First-principles data

Q: What does DFT-r2SCAN give for calcium iridium indium carbide (Ca2IrInC) [P4/mmm, No. 123]?
A: The absolute value of the nuclear quadrupole coupling constant of indium is 211 MHz, the highest nuclear quadrupole resonance frequency of indium is 35.2 MHz, the zz component of the C electric-field-gradient tensor in its principal axis system is -5.23 ×10²¹ V/m² and the C-site field-gradient asymmetry parameter is 0.00.

Q: What does DFT-r2SCAN give for Y2NiCu intermetallic [Amm2, No. 38]?
A: The absolute value of the nuclear quadrupole coupling constant of copper is 26.8 MHz and the highest nuclear quadrupole resonance frequency of copper is 13.7 MHz.

Task: estimate the DFT-r2SCAN result for NiAlON [P4/nmm, No. 129].
Answer: absolute value of the nuclear quadrupole coupling constant of aluminum 9.24 MHz, highest nuclear quadrupole resonance frequency of aluminum 2.77 MHz, zz component of the O electric-field-gradient tensor in its principal axis system -3.30 ×10²¹ V/m², O-site field-gradient asymmetry parameter 0.00, absolute value of the nuclear quadrupole coupling constant of oxygen 2.04 MHz and highest nuclear quadrupole resonance frequency of oxygen 0.613 MHz

Task: estimate the r2SCAN+rVV10 result for KInSiSe3 [P-1, No. 2].
Answer: absolute value of the nuclear quadrupole coupling constant of indium 155 MHz, highest nuclear quadrupole resonance frequency of indium 25.4 MHz, zz component of the Si electric-field-gradient tensor in its principal axis system 1.92 ×10²¹ V/m² and Si-site field-gradient asymmetry parameter 0.88

Q: What does r2SCAN+rVV10 give for barium calcium magnesium arsenide (BaCaMgAs2) [Cmc21, No. 36]?
A: The absolute value of the nuclear quadrupole coupling constant of calcium is 1.68 MHz, the highest nuclear quadrupole resonance frequency of calcium is 0.357 MHz, the zz component of the Mg electric-field-gradient tensor in its principal axis system is 0.91 ×10²¹ V/m², the Mg-site field-gradient asymmetry parameter is 0.89, the absolute value of the nuclear quadrupole coupling constant of magnesium is 4.40 MHz and the highest nuclear quadrupole resonance frequency of magnesium is 1.18 MHz.

Q: What does r2SCAN+rVV10 give for CsCuIn2Br8 [R-3]?
A: The absolute value of the nuclear quadrupole coupling constant of copper is 4.05 MHz, the highest nuclear quadrupole resonance frequency of copper is 2.02 MHz, the zz component of the In electric-field-gradient tensor in its principal axis system is 0.55 ×10²¹ V/m², the In-site field-gradient asymmetry parameter is 0.00, the absolute value of the nuclear quadrupole coupling constant of indium is 10.2 MHz and the highest nuclear quadrupole resonance frequency of indium is 1.70 MHz.

Task: estimate the r2SCAN+rVV10 result for cesium rubidium gold bromide (CsRbAuBr) [R3m, No. 160].
Answer: absolute value of the nuclear quadrupole coupling constant of rubidium 1.80 MHz, highest nuclear quadrupole resonance frequency of rubidium 0.901 MHz, zz component of the Br electric-field-gradient tensor in its principal axis system 0.166 ×10²¹ V/m², Br-site field-gradient asymmetry parameter 0.00, absolute value of the nuclear quadrupole coupling constant of bromine 1.24 MHz and highest nuclear quadrupole resonance frequency of bromine 0.620 MHz

Task: estimate the DFT-r2SCAN result for tantalum iron germanide (Ta4Fe7Ge6) [Im-3m, No. 229].
Answer: absolute value of the nuclear quadrupole coupling constant of germanium 15.5 MHz and highest nuclear quadrupole resonance frequency of germanium 2.58 MHz

Task: estimate the DFT-r2SCAN result for AlB2-type TiB2.
Answer: absolute value of the nuclear quadrupole coupling constant of boron 0.286 MHz and highest nuclear quadrupole resonance frequency of boron 0.143 MHz
Measurements on TiB2 (P6/mmm) find a quadrupole coupling of 0.33 MHz (for B, for ¹¹B, at room temperature, by nuclear magnetic resonance, on a powder).

Q: What does r2SCAN+U give for CuNiGaF6 [P-31c]?
A: The absolute value of the nuclear quadrupole coupling constant of nickel is 1.48 MHz, the highest nuclear quadrupole resonance frequency of nickel is 0.740 MHz, the zz component of the Ga electric-field-gradient tensor in its principal axis system is 1.72 ×10²¹ V/m², the Ga-site field-gradient asymmetry parameter is 0.00, the absolute value of the nuclear quadrupole coupling constant of gallium is 7.10 MHz and the highest nuclear quadrupole resonance frequency of gallium is 3.55 MHz.

Task: estimate the r2SCAN+rVV10 result for cesium indium thorium chloride (CsInThCl6) [P-31c, No. 163].
Answer: absolute value of the nuclear quadrupole coupling constant of indium 32.9 MHz, highest nuclear quadrupole resonance frequency of indium 5.48 MHz, zz component of the Th electric-field-gradient tensor in its principal axis system 6.93 ×10²¹ V/m², Th-site field-gradient asymmetry parameter 0.00, absolute value of the nuclear quadrupole coupling constant of thorium 521 MHz and highest nuclear quadrupole resonance frequency of thorium 156 MHz

Task: estimate the DFT-r2SCAN result for zirconium iron nickel antimonide (Zr2FeNiSb2) [I-42d, No. 122].
Answer: absolute value of the nuclear quadrupole coupling constant of antimony 64.0 MHz and highest nuclear quadrupole resonance frequency of antimony 17.4 MHz

Task: estimate the DFT-r2SCAN result for Ba2Cu2Al intermetallic [Immm, No. 71].
Answer: absolute value of the nuclear quadrupole coupling constant of copper 18.9 MHz, highest nuclear quadrupole resonance frequency of copper 10.1 MHz, zz component of the Al electric-field-gradient tensor in its principal axis system 1.53 ×10²¹ V/m², Al-site field-gradient asymmetry parameter 0.83, absolute value of the nuclear quadrupole coupling constant of aluminum 5.43 MHz and highest nuclear quadrupole resonance frequency of aluminum 1.48 MHz

Task: estimate the DFT-r2SCAN result for CaCoGe3 [Cmmm].
Answer: absolute value of the nuclear quadrupole coupling constant of cobalt 40.3 MHz and highest nuclear quadrupole resonance frequency of cobalt 8.35 MHz

Q: What does r2SCAN+rVV10 give for TaOBr3 [C2/m, No. 12]?
A: The absolute value of the nuclear quadrupole coupling constant of oxygen is 0.177 MHz and the highest nuclear quadrupole resonance frequency of oxygen is 0.053 MHz.

Task: estimate the DFT-r2SCAN result for magnesium zinc oxide (MgZn2O3) [P-3m1, No. 164].
Answer: absolute value of the nuclear quadrupole coupling constant of zinc 0.674 MHz and highest nuclear quadrupole resonance frequency of zinc 0.202 MHz